At the DFT (PBEsol) level, thallium bismuth selenide (TlBiSe$_2$) (space group R$\bar{3}$m) (+1% (0001) biaxial strain) shows a volume of 29 Å³/atom.
At the DFT (PBE) level, HfPtSi (hafnium platinum silicide) (space group Pnma) shows a volume of 16 Å³/atom. Measurements on it find a volume of 15.91 Å³/atom (diffraction).
According to DFT (r2SCAN), Si$_4$GeC$_3$ (space group P$\bar{4}$3m) has a volume of 13 Å³/atom.
At the DFT (PBEsol) level, LaMnAu$_2$ intermetallic (space group P4/mmm) shows a volume of 20 Å³/atom.
At the DFT-LDA level, ScTaCd2As2 (space group F222) shows a volume of 18 Å³/atom.
At the MACE-MPA-0 (machine-learned potential) level, WMo$_2$Al intermetallic (space group Ama2) (-2.4% uniaxial deformation along [001]) shows a volume of 15 Å³/atom.
According to DFT (PBE), rhodium (Rh) (space group Fm$\bar{3}$m) has a volume of 14 Å³/atom. Measurements on it find a volume of 13.75 Å³/atom (diffraction).
According to DFT (PBEsol), Cd$_2$MgTeO$_6$ (space group Fm$\bar{3}$m) has a volume of 12 Å³/atom.
At the DFT (PBE) level, Sr$_2$HfTiO$_6$ (strontium hafnium titanium oxide) (space group P4/m) shows a volume of 13 Å³/atom.
According to r²SCAN+rVV10, MoWS$_2$Se$_2$ (space group P3m1) (+2% (0001) biaxial strain) has a volume of 20 Å³/atom.
According to DFT-LDA, alpha-stannous pyrophosphate (-1% (001) biaxial strain) has a volume of 14 Å³/atom. Measurements on unstrained Sn2P2O7 (P-1) find a volume of 15.01 Å³/atom (93 K, diffraction).
According to PET-OMat-S (machine-learned potential), InMnO$_3$ (indium manganese oxide) (space group Pnma) has a volume of 11 Å³/atom.